Computed values

AM05 run on ScBP2 (P-3m1), P = 7.5 GPa finished: near-Fermi-level density of states (DOS, window half-width ≈ 0.2 eV) = 0.274 states/eV per atom
PBE run on WVSTe3 (P3m1) finished: maximum site-projected spin moment = 1.266 μ_B
mBJ run on SrFe2HfO6 (R3), under biaxial strain of +2% in the (0001) plane finished: calculated E_gap = 2.54 eV
vdW-DF-C09 run on KLaFeTaO6 (F-43m) finished: magnetic moment per atom = 0.47 μ_B/atom
LDA run on BiSbSe3 (R3m) (remark: doubtful: it includes the strain energy of another functional's geometry) finished: enthalpy of formation = -0.34 eV atom⁻¹
HSE06@PBE run on wurtzite CdTe (P63mc) finished: calculated E_gap = 1.50 eV; vs expt.: CdTe (P63mc): band gap = 1.47 eV (film, UV-Vis absorption)
GW (G0W0@PBEsol) run on Na2YAuCl6 (Fm-3m), P = 6 GPa finished: calculated minimum direct band gap = 3.810 eV
PET-OMat-S (machine-learned potential) run on TiNbN2 (P4/mmm) finished: ΔE (vs. P2/m phase) = 28.79 meV per atom
MS2 run on WS (P-6m2), same cell size and shape as NbS finished: near-Fermi-level density of states (DOS, window half-width ≈ 0.2 eV) = 0.884 states/eV per atom, average electron speed at the Fermi level = 5.326 10⁵ m/s
LDA run on In2S3 (R-3m), under biaxial strain of +0.75% in the (0001) plane finished: V/N = 21.4 Å³/atom; vs expt.: unstrained In2S3 (R-3c): volume = 21.83 Å³/atom (diffraction)
PBE+D3 run on cassiterite (SnO2), -1% uniaxial deformation along [100] finished: electron effective mass m* = 0.17 m_0; vs expt.: unstrained SnO2 (P42/mnm): electron mass = 0.3 m_e (density-of-states)
GW (G0W0@PBE) run on hexagonal GaN, +2% [0001] uniaxial strain, lateral dimensions fixed finished: calculated minimum direct band gap = 2.866 eV; vs expt.: unstrained GaN (2H, P63mc): band gap = 3.39 eV (300 K)
PBEsol run on w-BN (P63mc), -1% uniaxial deformation along [0001] finished: energy relative to the unstrained structure = 2.062 meV per atom, uniaxial stress (tension positive) = -10.79 GPa
r2SCAN run on L12 TiPt3 (Pm-3m), +1% biaxial strain in the (110) plane (remark: doubtful: the k-mesh, or the interpolation on it, may be too coarse) finished: near-Fermi-level density of states (DOS, window half-width ≈ 0.2 eV) = 0.326 states/eV per atom
PET-OMAD-S (machine-learned potential) run on Ti2Nb2CN3 (Pmmm), +1% biaxial strain in the (100) plane finished: V/N = 10.3 Å³/atom
PBE run on NbTi3O8 (C2/m), under biaxial strain of -1.2% in the (001) plane finished: longest center-to-vertex distance in the Nb coordination polyhedron = 2.019 Å, relative change in the (001) interplanar spacing = 1.437 %
PBEsol run on wurtzite BeTe (P63mc), under biaxial strain of -2.25% in the (0001) plane finished: a-axis length = 3.859 Å, c-axis length = 6.571 Å, crystal density = 5.355 g/cc, average distance from each atom to its closest neighbor = 2.388 Å, shortest Be–X distance (X in the first shell) = 2.388 Å, longest center-to-vertex distance in the Be coordination polyhedron = 2.427 Å; vs expt.: unstrained BeTe (zincblende, F-43m): density = 5.09 g/cm³ (calculated density)
LDA run on Sn2SSe (Pmn21), under biaxial strain of +2% in the (010) plane finished: calculated E_gap = 0.78 eV
vdW-DF-cx run on NiFe7B4 (Cmm2) finished: magnetic moment per atom = 0.99 μ_B/atom
PET-OMAD-S (machine-learned potential) run on LiYAgP2 (Pmmm) finished: V/N = 16.7 Å³/atom
PBE run on NbV2MoS6 (R3), under biaxial strain of +0.5% in the (0001) plane finished: magnetic moment per atom = 0.08 μ_B/atom
MS2 run on InGaAsSb (P3m1) finished: near-Fermi-level density of states (DOS, window half-width ≈ 0.2 eV) = 0.092 states/eV per atom
PBE run on Sr3Ru2SnO9 (P4/mmm), under biaxial strain of +1% in the (110) plane finished: relative change in the (110) interplanar spacing = -0.736 %
non-SCC DFTB (tight binding) run on SiO2 (Fd-3m), -1% biaxial strain in the (111) plane finished: energy relative to the unstrained structure = 3.016 meV per atom, mean in-plane stress (negative in compression) = -2.994 GPa